half-Heusler TiPtSn; hybrid DFT (HSE06); cell volume per atom: 19.5 Å^3/atom [experiment: volume 19.48 Å³/atom (diffraction)]
orthorhombic calcium silicon nitride; MS2; cell volume per atom: 12.0 Å^3/atom [experiment: volume 12.11 Å³/atom (150 K, diffraction)]
Cu₂MgSiS₄ in Pmn2₁; AM05; cell volume per atom: 18.4 Å^3/atom [experiment: volume 18.83 Å³/atom (293 K, diffraction)]
BaAg₂SnS₄ in I222; DFT (r2SCAN); cell volume per atom: 25.4 Å^3/atom [experiment: volume 24.78 Å³/atom (diffraction)]